Simulation summary

## TaNbMo₂C₃ (R3m, #160), neutral C vacancy defect (Vac_C) (next to 3 Mo and 3 Nb), 28-atom host supercell
DFT (PBEsol) results
D(E) averaged from about 0.4 eV below to about 0.4 eV above E_F: 0.426 states/eV per atom

## LiSb₃O₈ (P2₁/c, #14), neutral O interstitial (Oᵢ), 48-atom host supercell
hybrid DFT (HSE06) results
calculated widest DOS gap near the Fermi level E_F: 2.715 eV
calculated HOMO-LUMO energy gap ΔE_HL: 2.715 eV

## La₂Ir₄InGa₃ (P-4m2, #115), Pb replacing In (Pb_In), on 1 of 4 sublattice sites
r²SCAN+SOC results
remark: doubtful: it includes the strain energy of another functional's geometry
ΔE_sub: 0.79 eV

## ZrTi₂Mo (P4/mmm, #123), vanadium replacing Ti, on 1 of 16 sublattice sites
r²SCAN+D3(BJ) results
D(E) averaged from about 0.4 eV below to about 0.4 eV above E_F: 1.314 states/eV per atom

## Cd₄HgS₄Se(100) surface (Imm2, #44), 8.3 Å thick film
PET-MAD-S 1.6 (machine-learned potential) results
surface energy per unit area: 0.38 J/m²

## MgCd₄Se₅(100) surface (I-4, #82), 4.8 Å thick film
DFT (r2SCAN) results
conduction band minimum below the vacuum level: 4.29 eV

## Cd₆ZnS₂Se₅ (R3m, #160)
DFT (r2SCAN) results
unit-cell parameter a: 4.232 Å
cell length c: 72.94 Å

## Ga₃PSb₂ (Pmm2, #25), Pb replacing Ga (Pb_Ga) (site 2 of 4), on 1 of 12 sublattice sites
BEEF-vdW results
calculated HOMO-LUMO energy gap ΔE_HL: 0.000 eV

## Yb₃Cu₄Si₄ (C2/m, #12), neutral Yb vacancy defect (Vac_Yb) (12-fold site), 33-site supercell, all Δμ = 0 relative to the elemental phases
SevenNet-0 (machine-learned potential) results
defect formation enthalpy ΔH_f: 2.99 eV

## VCoGe (F-43m, #216)
DFT (PBEsol) results
calculated band gap: 0.68 eV

## ZrTiSi (P4/nmm)
BEEF-vdW results
mean atomic volume: 17.6 Å^3/atom

## Mg₈Ag₂In (Imm2, #44), Cd replacing In (Cd_In), on 1 of 4 sublattice sites
DFT (PBEsol) results
ΔE_sub: -0.01 eV

## In₂PbMnCl₆ (R-3, #148), neutral In vacancy defect (Vac_In), 30-atom host supercell
DFT (r2SCAN) results
avg. 1NN radial relaxation around the defect (+ outward, − inward): 0.157 Å
greatest distance moved by any host atom: 0.406 Å

## Ta2Mn3Au (P63/mmc)
DFT (PBEsol) results
calculated band gap: 0.00 eV

## Eu2O2S (P-3m1), (11-20) surface, 5.8 Å film
DFT (PBEsol) results
remark: doubtful: differences from other cells or methods may come from unequal k-meshes, smearings or other settings
highest spin magnetic moment among all atomic sites: 6.153 μB

## Ba₂CuO₃ (Immm, #71)
DFT (r2SCAN) results
calculated band gap: 0.00 eV

## U2Fe2Sn (P4/mbm), (100) surface, 10.8 Å film
DFT (PBEsol) results
surface energy per unit area: 1.85 J/m²

## lead(II) oxide (P2₁2₁2₁, #19), In replacing Pb (In_Pb) (site 2 of 2), on 1 of 16 sublattice sites
DD-RSH-CAM results
calculated widest DOS gap near the Fermi level E_F: 1.594 eV
calculated HOMO-LUMO energy gap ΔE_HL: 1.594 eV
total magnetization of the cell: 1 μB
highest spin magnetic moment among all atomic sites: 0.117 μB
experimental value: undoped PbO (tetragonal alpha-PbO, P4/nmm): band gap = 1.9 eV (optical measurement)

## IrPt₂ (P-3m1, #164)
PET-OMAD-S (machine-learned potential) results
mean atomic volume: 14.7 Å^3/atom

## TlCrOsO₆(11-20) surface (P312, #149), 5.1 Å thick film
EV93 results
highest spin magnetic moment among all atomic sites: 1.053 μB

## MnFe₂Al₃ (P4/mmm, #123)
DFT (r2SCAN) results
remark: doubtful: it relaxed to a cell whose proportions differ from the given one's by over 8%
D(E) averaged from about 0.2 eV below to about 0.2 eV above E_F: 0.708 states/eV per atom
DOS spin polarization near E_F: -55.86 %
C11: 25.18 GPa
C12: 225.6 GPa
C13: 72.07 GPa
C33: 170.3 GPa

## LuMn₄Al₈ (C2/m, #12)
r²SCAN+rVV10 results
D(E) averaged from about 0.4 eV below to about 0.4 eV above E_F: 0.559 states/eV per atom

## Pt6CuSb (Fm-3m), Ge substituting for Sb, 1 in 4
DFT (PBEsol) results
ΔE_sub: -0.48 eV

## Sc5Se4S (Immm), (010) surface, 5.3 Å film
PET-MAD-S 1.6 (machine-learned potential) results
surface energy per unit area: 0.39 J/m²